Calculations on Ba2ZrTiO6 (space group P4/mmm) (at 10 GPa) with GLLB-SC yield a calculated band gap of 4.0 eV. When Ba2ZrTiO6 (alloy, Pm-3m) at ambient pressure is measured, the band gap is 3.3 eV (diffuse reflectance).

With DFT (LDA), we obtain for trigonal ordered WSe0.5Te1.5 (space group P3m1) a calculated band gap of 0.7 eV.

With DFT-PBEsol, we obtain for orthorhombic CoNi3Si8 (space group Pmmm) a calculated band gap of 0.0 eV.

Calculations on monoclinic In4AlGa3P6As2 (space group Pm) with HSE06@PBE yield a calculated band gap of 0.8 eV.

With GW (G0W0@PBE), we obtain for zinc-blende aluminum monophosphide (space group F-43m) a calculated band gap of 2.4 eV. Experiment gives it a band gap of 2.45 eV (zincblende, 298 K, indirect).

With PBEsol+D3, we obtain for In2Ga2SSe3 (space group P3m1) (-1% uniaxial strain along [11-20]) a calculated band gap of 0.4 eV.

Calculations on InGa7Te3Se5 (space group P3m1) (+3.38% shear strain between [11-20] and [0001]) with PBE+D3(BJ) yield a calculated band gap of 0.3 eV.

Calculations on orthorhombic PbZrO3 (lead(II) zirconate) (space group Amm2) ((010)-plane biaxial strain: -1.6%) with GLLB-SC yield a calculated band gap of 4.7 eV.

Calculations on H2CdO2 (space group P-3m1) (+1% biaxial strain in the (0001) plane, other dimensions held) with DFT (LDA) yield a calculated band gap of 1.4 eV. In the lab, H2CdO2 (P-3m1) shows a band gap of 4.45 eV (nanostructure, 40 nm, optical absorption).

With DFT-r2SCAN, we obtain for hexagonal ZrS (zirconium monosulfide) (space group P63/mmc) (lattice parameters set to TiS values) a calculated band gap of 0.0 eV. As measured, unstrained ZrS (NaCl type, Fm-3m) has a band gap of 0 eV (a metal, no gap).

With PBE+D3(BJ), we obtain for Ga4PAs2Sb (space group Pm) a calculated band gap of 0.0 eV.

Calculations on Sn2Bi2Te5 (space group Cm) with HSE03 yield a calculated band gap of 0.0 eV.

Calculations on orthorhombic WOS (space group Cmmm) with DFT-PBEsol yield a calculated band gap of 0.0 eV.

With GW (G0W0@PBE), we obtain for trigonal BiLuO3 (space group P3m1) (remark: doubtful) a calculated band gap of 2.4 eV.

Calculations on rhombohedral Au5Ag2 (space group R-3m) with DFT-PBEsol yield a calculated band gap of 0.0 eV.

Calculations on CsI (space group Fm-3m) with GW (G0W0@PBE) yield a calculated band gap of 6.0 eV. When CsI (Pm-3m) is measured, the band gap is 6.37 eV.

Calculations on a freestanding sheet of TaWS4 (uniaxial strain εxx = +4.5%, x ∥ shortest lattice vector) with DFT-PBE yield a calculated band gap of 0.0 eV.

Calculations on monoclinic PtNi3Si4 (space group Pm) ((001)-plane biaxial strain: +1.5%) with RPBE yield a calculated band gap of 0.0 eV.

Calculations on rhombohedral ordered AlP0.5Sb0.5 (space group R3m) with GW (G0W0@PBE) yield a calculated band gap of 1.1 eV.

Calculations on TiTaMo6 (space group P4/mmm) (at 6 GPa) with DFT-PBE yield a calculated band gap of 0.0 eV.

With WC, we obtain for Zn4S3O (space group Cm) a calculated band gap of 0.7 eV.

With DFT-PBE, we obtain for Ga3B2As4Sb (space group R3m) (+1% biaxial strain in the (0001) plane) a calculated band gap of 0.0 eV.

Calculations on trigonal GeSi5C5Sn (space group P3m1) ((0001)-plane biaxial strain: +2.4%) with DFT (LDA) yield a calculated band gap of 0.0 eV.

Calculations on trigonal Ag5Pb2O6 (space group P-31m) (biaxially strained by -1.5% in the (11-20) plane, cell otherwise fixed) with DFT-PBE yield a calculated band gap of 0.0 eV. Experimentally, unstrained Ag5Pb2O6 (P-31m) has a band gap of 0 eV (a metal, no gap).

With HSE06@PBE, we obtain for zinc-blende GaAs (space group F-43m) a calculated band gap of 1.1 eV. Experimentally, it has a band gap of 1.42 eV (cubic, direct).

With DFT-PBE, we obtain for D023 HfAl3 (space group I4/mmm) (at 2.5 GPa) a calculated band gap of 0.0 eV. In experiments on HfAl3 (I4/mmm) at ambient pressure, the band gap is 0 eV (metallic, no gap).

Calculations on hexagonal CSi5 (space group P-6m2) (biaxially strained by +1% in the (0001) plane, cell otherwise fixed) with DFT (LDA) yield a calculated band gap of 0.0 eV.

Calculations on Pb2ZrSnO6 (space group R3m) (-1.5% uniaxial strain along [0001]) with HSE06@PBE yield a calculated band gap of 4.4 eV.

With PBE+U, we obtain for tetragonal Pb2TiCrO6 (space group P4/mmm) a calculated band gap of 0.0 eV.

With revTPSS, we obtain for hexagonal Na6CS (space group P-6m2) a calculated band gap of 0.0 eV.

Calculations on Ba2TiSnO6 (space group P4/mmm) (+2.4% biaxial strain in the (001) plane) with B3LYP yield a calculated band gap of 4.0 eV.

With DFT-PBE, we obtain for monoclinic HfSnGe2O8 (space group P2/m) a calculated band gap of 1.0 eV.